WC predicts that neutral Au on the Zn site (AuZn) in ZnAu (P6$_{3}$/mmc) (supercell of 32 atoms, under gold-rich conditions) (remark: doubtful: it includes the strain energy of another functional's geometry) has a defect formation enthalpy ΔH$_{f}$ of 0.64 eV.

GGA-PBEsol gives the Al$_{2}$GaN$_{3}$(010) surface (Imm2) (18.7 Å thick layer) a theoretical lowest direct bandgap of 2.577 eV. Experimentally, Al2GaN3 (alloy, P63mc) has a band gap of 4.87 eV (film, optical transmittance and reflectance).

r²SCAN predicts that an As dopant on a Si site (AsSi) in Ti$_{3}$C$_{2}$Si (P6$_{3}$/mmc) (on 1 of 8 sublattice sites) has an energy of substitution of -0.36 eV.

GGA-PBE gives the YRbS$_{2}$(11$\bar{2}$0) surface (R$\bar{3}$m) (6.1 Å thick layer) a theoretical band gap E$_{g}$ of 1.79 eV. In the lab, YRbS2 (R-3m) shows an optical gap of 4.04 eV (at room temperature, from photoluminescence excitation spectra, on an Eu-doped single crystal).

vdW-DF2 predicts that the Al$_{4}$Ag(10$\bar{1}$1) surface (R$\bar{3}$m) (7.5 Å thick layer) has a workfunction of 4.14 eV.

PET-OMat-S+D3(BJ) (machine-learned potential) predicts that a two-dimensional crystal of Bi$_{2}$Sb$_{2}$S$_{3}$Te$_{3}$ (Cm) (1-layer-thick film) has an enthalpy of formation of -0.21 eV per atom.

GGA-PBEsol gives the ordered PtGe$_{0.5}$Si$_{0.5}$(100) surface (Pmn2$_{1}$) (3.6 Å thick layer) a specific surface energy of 1.14 J/m2.

r²SCAN gives the ordered Si$_{0.5}$Ge$_{0.5}$(100) surface (Iba2) (6.8 Å slab, dangling bonds saturated with H) an E$_{surf}$ with the bulk solid and H$_{2}$ molecules as reference states of 0.124 J/m2.

GGA-PBEsol gives Sb$_{2}$NbVO$_{10}$ (Pm) a theoretical density of 4.431 g cm⁻³, an average distance from each atom to its closest neighbor of 1.851 Å, a lattice parameter along the a axis of 4.836 Å, a b lattice parameter of 3.429 Å, a unit-cell parameter c of 12.37 Å and a lattice parameter β (conventional cell) of 90.19 °.

PBE+D3(BJ) gives PtSn$_{2}$S$_{2}$Se$_{4}$ (Cm) (remark: doubtful: the gap is so narrow that the bands may be inverted) an electron band mass of 0.34 m₀.

SCC-DFTB (tight binding) gives the (0001) surface of hcp Ag (P63/mmc) (14.1 Å film) a specific surface energy of 1.08 J/m2. In experiments on Ag (Fm-3m), the mean surface energy is 1.14 J/m² (crystal-vapour).

TPSS predicts that a neutral Al vacancy (VAl) (next to 1 As and 3 P) in ordered AlP$_{0.5}$As$_{0.5}$ (R3m) (supercell size: 28 atoms) has a net μ$_{spin}$ per cell of 2.93 μ_B and a highest spin magnetic moment among all atomic sites of 0.258 μ_B.

SevenNet-0+D3(BJ) (machine-learned potential) predicts that Cl substituting for S (site 5 of 6) in Sb4S3Se3 (Pm) (1 in 12) has an energy of substitution of -0.71 eV.

GGA-PBE predicts that Ti5NiPd2Si8 (Pm) has an enthalpy of formation of -0.55 eV per atom.

WC gives the ordered Zr$_{0.5}$Ti$_{0.5}$Si$_{2}$(110) surface (F222) (8.5 Å thick layer) a workfunction of 3.72 eV.

PET-OMAD-S+D3(BJ) (machine-learned potential) gives the ordered Al$_{0.5}$Ga$_{0.5}$N(10$\bar{1}$0) surface (R$\bar{3}$m) (4.3 Å thick layer) a specific surface energy of 3.52 J/m2.

GGA-PBE predicts that a two-dimensional crystal of chromium tribromide (CrBr$_{3}$) has a net magnetic moment μ of 0.75 μ_B/atom.

HSE predicts that a neutral Sr vacancy in SrH2 (Fm-3m) (24-atom cell) has a theoretical largest gap near E$_{F}$ of 1.884 eV and a theoretical HOMO-LUMO gap of 0.000 eV.

GGA-PBE gives a neutral N vacancy (VN) (next to 1 Ga and 3 In) in ordered In$_{0.5}$Ga$_{0.5}$N (P3m1) (supercell size: 36 atoms) a mean outward relaxation of the nearest neighbours around the defect of -0.071 Å and a largest displacement of a host atom of 0.179 Å.

GGA-PBEsol gives a Pb dopant on an As site (PbAs) in loellingite iron diarsenide (on 1 of 16 sublattice sites) a lattice parameter along the a axis of 5.322 Å, a b lattice parameter of 5.969 Å, a unit-cell parameter c of 2.876 Å, an average bond length at the dopant site (4 nearest neighbors) of 2.588 Å and a per-atom volume change ΔV/V$_{0}$ of 2.975 %.

TPSS predicts that a N dopant on an O site (NO) (next to 1 Sb and 1 Ta) in TaK$_{2}$SbO$_{6}$ (P4/mmm) (doped with 16.7% nitrogen) has a net μ$_{spin}$ per cell of 1 μ_B and a highest spin magnetic moment among all atomic sites of 0.508 μ_B.

GGA-PBEsol predicts that a neutral Sn vacancy (VSn) (site 1 of 3) in ordered Sn$_{0.25}$Si$_{0.25}$Ge$_{0.5}$ (Pm) (24-atom supercell, elemental reference states) (remark: doubtful: it includes the strain energy of another functional's geometry) has a defect formation enthalpy ΔH$_{f}$ of 1.66 eV.

WC predicts that the NiRuHf$_{2}$(110) surface (P4/mmm) (8.9 Å thick layer) has a theoretical band gap E$_{g}$ of 0.00 eV.

LDA gives a sheet of alpha-GeSe (Pnma) (1 layer) a cleavage energy of 0.41 J/m2.